Simulation summary

HSE gives Cs5NbS4F2 [Amm2] a calculated smallest direct gap of 3.75 eV and a calculated band gap with SOC of 3.75 eV.
In experiments on BaFe2Se3 (Pnma), the band gap is 0.25 eV (single crystal, 300 K, optical conductivity onset from reflectivity). HSE predicts that BaFe2Se3 [Pm] has a calculated smallest direct gap of 1.98 eV.
HSE predicts that Ba3CrPu2O9 [#164] has a calculated smallest direct gap of 1.80 eV.
HSE predicts that RbCuTe [#12] has a calculated smallest direct gap of 1.55 eV, a calculated band gap with SOC of 1.42 eV and a calculated minimum direct band gap with spin-orbit coupling of 1.50 eV.
HSE gives LaSeCl [#62] a calculated smallest direct gap of 2.09 eV and a calculated band gap with SOC of 2.01 eV.
r2SCAN+rVV10 gives C10H21NO7 [#4] a calculated smallest direct gap of 5.39 eV.
When LiNbO3 (R3c) is measured, the smallest direct gap is 4.0 eV (single crystal, 298 K, direct transition) and the band gap is 4.09 eV (UV absorption edge). HSE gives LN [#14] a calculated smallest direct gap of 4.95 eV and a calculated band gap with SOC of 4.89 eV.
HSE predicts that KTbCr2O8 [#19] (remark: 4f levels left out) has a calculated smallest direct gap of 4.13 eV.
HSE predicts that Ba3Hf2O7 [#139] has a calculated smallest direct gap of 5.29 eV, a calculated band gap with SOC of 5.17 eV and a calculated minimum direct band gap with spin-orbit coupling of 5.20 eV.
HSE gives Cs2Na2P2S6 [#12] a calculated smallest direct gap of 3.48 eV and a calculated band gap with SOC of 3.44 eV.
HSE gives NaTl2In3Br6 [#12] a calculated smallest direct gap of 2.43 eV, a calculated band gap with SOC of 2.31 eV and a calculated minimum direct band gap with spin-orbit coupling of 2.31 eV.
HSE predicts that Zn2MnO4 [#95] has a calculated smallest direct gap of 3.35 eV.
r2SCAN+rVV10 gives RbK3Zn4Cl12 [R32] a calculated smallest direct gap of 4.98 eV.
HSE predicts that AcZn2VN4 [#121] has a calculated smallest direct gap of 2.74 eV, a calculated band gap with SOC of 2.37 eV and a calculated minimum direct band gap with spin-orbit coupling of 2.73 eV.
r²SCAN predicts that K6U5V2O23 [#14] has a calculated smallest direct gap of 2.13 eV and a calculated band gap with SOC of 1.77 eV.
r²SCAN gives Na2NpTeO7 [#40] a calculated smallest direct gap of 1.53 eV and a calculated band gap with SOC of 1.13 eV.